Simulation summary

α-quartz SiO2 / rigid-ion Morse (force field) / bulk modulus: 38 GPa [experiment: bulk modulus = 36.6 GPa (quartz)]
delta′-NbN, started as NiAs type / PET-MAD-S 1.6 (machine-learned potential) / bulk modulus: 276 GPa [experiment: NbN (hexagonal epsilon-NbN, P63/mmc): bulk modulus = 373.3 GPa (ceramic, 300 K, ultrasonic interferometry)]
β′-ZnAg (space group Pm-3m) / DFT (PBEsol) / bulk modulus: 114 GPa
zincblende HfC / PET-OMAD-S (machine-learned potential) / bulk modulus: 158 GPa [experiment: HfC (rock salt, Fm-3m): bulk modulus = 243 GPa (single crystal, from measured single-crystal elastic constants)]
MgGeO3 (space group R-3, #148), on the lattice of MgSnO3 / DFT (PBE) / bulk modulus: 75 GPa [experiment: unstrained MgGeO3 (ilmenite, R-3): bulk modulus = 195 GPa]
Cu (space group Fm-3m) / DFT (r2SCAN) / bulk modulus: 164 GPa [experiment: bulk modulus = 140 GPa (cold-drawn)]
Ba3Si2 (space group P4_32_12, #96) / SevenNet-l3i5 (machine-learned potential) / bulk modulus: 26 GPa
Li2NaF3 (space group P2/m, #10) / DFT (PBEsol) / bulk modulus: 63 GPa
W2SO9 (space group Cmmm) / SevenNet-0 (machine-learned potential) / bulk modulus: 175 GPa
rutile HfO2 (space group P4_2/mnm, #136) / DFT (PBE) (remark: doubtful) / bulk modulus: 213 GPa [experiment: HfO2 (PbCl2 type, Pnma): bulk modulus = 340 GPa]
Al3TaHfC4 (space group P-6m2, #187) / PET-OMat-S (machine-learned potential) / bulk modulus: 199 GPa
antiperovskite ZnCo3C / DFT (PBE) / bulk modulus: 221 GPa
TaSbO5 (space group P2/m) / SevenNet-l3i5+D3(BJ) (machine-learned potential) / bulk modulus: 156 GPa
CdZnS2 (space group P3m1), on the lattice of CdZnSe2 / Stillinger-Weber (force field) / bulk modulus: 52 GPa
TiCu2Al (space group P4/mmm) / DFT (r2SCAN) / bulk modulus: 140 GPa
Zn3SeTe2 (space group P3m1, #156) / PET-OMAD-S (machine-learned potential) / bulk modulus: 53 GPa
Ba2RuTaO6 (space group P4/mmm) / DFT (PBEsol) / bulk modulus: 183 GPa
Al2Ga2SbAs3 (space group Pm) / PET-OMAD-S (machine-learned potential) / bulk modulus: 61 GPa
Au (space group Fm-3m) / r2SCAN+rVV10 / bulk modulus: 166 GPa [experiment: bulk modulus = 167 GPa]
AlGa5N6 (space group P3m1, #156) / PET-OMAD-S (machine-learned potential) / bulk modulus: 186 GPa
Ag3Ni (space group Cmmm, #65) / DFT (PBE) / bulk modulus: 109 GPa
Al2In4P3As3 (space group P3m1, #156) / SevenNet-l3i5 (machine-learned potential) / bulk modulus: 59 GPa
CdPbSeTe (space group R3m, #160) / DFT (PBEsol) / bulk modulus: 54 GPa
alpha-GeTe (space group R3m, #160) / DFT (LDA) / bulk modulus: 48 GPa [experiment: bulk modulus = 49.9 GPa]
NiCo4Rh (space group Cm, #8) / PET-OMat-S (machine-learned potential) / bulk modulus: 160 GPa
TaWMo2 (space group Cmm2) / MACE-MPA-0 (machine-learned potential) / bulk modulus: 321 GPa
MgSiN2 (space group R3m, #160) / PBE+D3(BJ) / bulk modulus: 151 GPa [experiment: MgSiN2 (Pna21): bulk modulus = 184 GPa (powder)]
AlInSc6N8 (space group Pmmm, #47) / PET-OMat-S+D3(BJ) (machine-learned potential) / bulk modulus: 204 GPa
BaBrI (space group F-43m), at 4 GPa / PET-OMAD-S (machine-learned potential) / bulk modulus: 40 GPa
L12 FePt3 (space group Pm-3m, #221) / MACE-MPA-0 (machine-learned potential) (remark: not the ground state) / bulk modulus: 248 GPa
TiSiTaC3 (space group C222, #21) / PET-OMAD-S (machine-learned potential) / bulk modulus: 193 GPa
In2GaAlSb4 (space group R3m) / PET-MAD-S 1.6 (machine-learned potential) / bulk modulus: 45 GPa